First-principles data

| crystal | symmetry | system | observed | functional | remark | volume [Å³ per atom] |
|---|---|---|---|---|---|---|
| B2 Ga3 N1 P4 | R3m | - | - | DFT-r2SCAN | - | 14.9 |
| Ga1 La2 Ni1 | R3m | - | - | MACE-MPA-0 (machine-learned potential) | doubtful: it relaxed to a cell whose proportions differ from the given one's by over 8% | 23.6 |
| TaW3Mo2 | Cmm2 | - | - | SOGGA | - | 15.8 |
| Al8 Co3 Ni1 | Pm-3m | - | - | DFT-PBEsol | - | 14.7 |
| CuSi2 | Fm-3m | - | - | DFT-r2SCAN | - | 14.7 |
| Al1 Ga2 La1 Sb4 | C2/m | - | - | DFT-PBEsol | - | 25.3 |
| rutile MoO2 | - | - | volume = 11.02 Å³/atom (diffraction) | DFT-HSE06 | - | 11.3 |
| Ge1 P1 | P-3m1 | - | Ge1 P1 (C2/m): volume = 20.75 Å³/atom (90 K, diffraction) | DFT (LDA) | doubtful: it relaxed to a cell whose proportions differ from the given one's by over 8% | 19.0 |
| Al1 Cu1 Ni1 Sc1 | F-43m | - | - | DFT-HSE06 | - | 14.3 |
| Al3 As1 P1 Sb1 | P3m1 | biaxially strained by +0.8% in the (11-20) plane | - | DFT-PBEsol | - | 24.3 |
| B1 CdO | - | biaxially strained by +0.8% in the (001) plane | unstrained CdO (Fm-3m): volume = 12.95 Å³/atom (diffraction) | DFT-PBEsol | - | 13.1 |
| Pb3S2Se | C2/c | -1.6% biaxial strain in the (001) plane | - | DFT-r2SCAN | - | 27.2 |